Computed values

GFN1-xTB (tight binding) run on GaAl4As5 [I-4, tetragonal] finished: θ_D from elastic constants = 309.7 K
rVV10 run on H5NI2 [Imm2, orthorhombic] finished: orientationally averaged effective hole mass (harmonic average) = 1.104 m_0, Voigt–Reuss–Hill shear modulus = 4.37 GPa, modulus of elasticity (Hill average) = 11.78 GPa, Hill-averaged Poisson ratio = 0.348
DFT-PBEsol run on trizinc dinitride [P-3m1, trigonal] (remark: without LO-TO splitting) finished: highest optical phonon frequency at Γ = 405 cm⁻¹
DFT-PBEsol run on TiNiCuSi2 [I-4m2] (remark: without LO-TO splitting) finished: highest optical phonon frequency at Γ = 567 cm⁻¹
DFT-r2SCAN run on V2CGe [P63/mmc] finished: phonon resistivity ρ_ph perpendicular to c at T = 300 K = 28.45 micro-ohm cm, phonon-limited electrical resistivity ρ_c at 300 K = 31.80 micro-ohm cm, dimensionless electron–phonon coupling λ_el-ph = 0.495, electronic mean free path ℓ at 300 K = 4.498 nm [measured: resistivity 21 μΩ cm (295 K), resistivity 36 μΩ cm (300 K)]
DFT-r2SCAN run on Na2ZnHfSeS3 [Cm, monoclinic] finished: static relative permittivity = 7.2
PBEsol+DMFT run on Ba3FeBi2O9 [P-3m1, trigonal], pressure: 6 GPa finished: highest long-lived on-site d-electron moment in the paramagnetic (PM) phase = 4.407 μ_B, max. instantaneous d moment = 4.477 μ_B
DFT-HSE06 run on Ru2CuAl [Fm-3m, cubic] finished: calculated bandgap = 0.00 eV
B1WC run on RbKO2 [C2/c, monoclinic], +2.25% axial strain in the [001] direction finished: calculated lowest direct band-gap energy E_dir = 3.663 eV
DFT-PBEsol run on KLi2VO4 [I-42m], at 2.5 GPa (remark: without LO-TO splitting) finished: highest optical phonon frequency at Γ = 827 cm⁻¹
DFT-PBEsol run on BaPt2Cu4 [I4/mmm, tetragonal] finished: intrinsic resistivity at 300 K = 22.4 micro-ohm cm
WC run on Sr2RuGaO6 [Fm-3m, cubic] (remark: not the ground state) finished: highest spin moment of any atom = 1.378 μ_B